{"compound": "LaRu2C2", "space_group": "Fddd", "method": "DFT (r2SCAN)", "atomic volume [Å3/atom]": 14.1}
{"compound": "Cu3PSe4", "space_group": "I-42m", "measured": "Cu3PSe4 (Pmn21): volume = 20.45 Å³/atom (diffraction)", "method": "HSE06+D3", "atomic volume [Å3/atom]": 19.8}
{"compound": "Hf3PdAl2", "space_group": "Fd-3m", "method": "DFT (r2SCAN)", "atomic volume [Å3/atom]": 18.3}
{"compound": "Ta2C", "space_group": "R-3m, No. 166", "measured": "Ta2C (P-3m1): volume = 13.77 Å³/atom (293 K, diffraction)", "method": "DFT (r2SCAN)", "atomic volume [Å3/atom]": 13.9}
{"compound": "Sn2Ta2O7", "space_group": "C2/c, No. 15", "measured": "Sn2Ta2O7 (Fd-3m): volume = 13.08 Å³/atom (diffraction)", "method": "DFT (r2SCAN)", "atomic volume [Å3/atom]": 15.2}
{"compound": "Mg2VO3", "space_group": "Immm", "method": "r²SCAN+U", "atomic volume [Å3/atom]": 9.6}
{"compound": "Sc6V7W2N5", "space_group": "P4/nmm", "method": "DFT (r2SCAN)", "atomic volume [Å3/atom]": 13.2}
{"compound": "Na2Sn3O7", "space_group": "P-1, No. 2", "method": "r²SCAN+rVV10", "atomic volume [Å3/atom]": 13.9}
{"compound": "LaGa5Pb", "space_group": "P4/nmm, No. 129", "method": "DFT (PBEsol)", "atomic volume [Å3/atom]": 21.8}
{"compound": "Au5Zn", "space_group": "C2/m", "method": "DFT (LDA)", "atomic volume [Å3/atom]": 16.0}
{"compound": "Ag2PbMgS4", "space_group": "I-4, No. 82", "method": "r²SCAN+rVV10", "atomic volume [Å3/atom]": 24.3}
{"compound": "Ta3Mo3N4", "space_group": "P4mm", "method": "r²SCAN+rVV10", "atomic volume [Å3/atom]": 11.5}
{"compound": "PbLa2S4", "space_group": "I-42d, No. 122", "method": "DFT (r2SCAN)", "atomic volume [Å3/atom]": 24.5}
{"compound": "MgHgSi2P4", "space_group": "I-4", "method": "r²SCAN+rVV10", "atomic volume [Å3/atom]": 20.8}
{"compound": "Hf2CuSi2PSe", "space_group": "P4/nmm, No. 129", "method": "r²SCAN+rVV10", "atomic volume [Å3/atom]": 16.2}
{"compound": "In2O3", "space_group": "Pna21, No. 33", "measured": "In2O3 (R-3c): volume = 12.61 Å³/atom (diffraction)", "method": "r²SCAN+rVV10", "atomic volume [Å3/atom]": 13.4}
{"compound": "B2TeF6", "space_group": "C2, No. 5", "method": "r²SCAN+rVV10", "atomic volume [Å3/atom]": 15.4}
{"compound": "ZnGeP2", "space_group": "P-4m2, No. 115", "measured": "ZnGeP2 (I-42d): volume = 20.05 Å³/atom (diffraction)", "method": "DFT (r2SCAN)", "atomic volume [Å3/atom]": 19.9}
{"compound": "LaMo2Si2C", "space_group": "P4/mmm, No. 123", "method": "DFT (r2SCAN)", "atomic volume [Å3/atom]": 16.4}
{"compound": "chalcopyrite Ga2SbAs", "method": "r²SCAN+rVV10", "atomic volume [Å3/atom]": 25.4}
{"compound": "CsSc4Zr3N8", "space_group": "R-3m, No. 166", "method": "DFT (r2SCAN)", "atomic volume [Å3/atom]": 13.0}
{"compound": "K2PdSi5S12", "space_group": "C2/m, No. 12", "method": "DFT (r2SCAN)", "atomic volume [Å3/atom]": 28.0}
{"compound": "SrCaLa2Sb2Te2", "space_group": "I4/mmm, No. 139", "method": "DFT (r2SCAN)", "atomic volume [Å3/atom]": 35.3}
{"compound": "Na3NbO4", "space_group": "C2/m", "measured": "volume = 12.25 Å³/atom (300 K, diffraction)", "method": "DFT (r2SCAN)", "atomic volume [Å3/atom]": 12.1}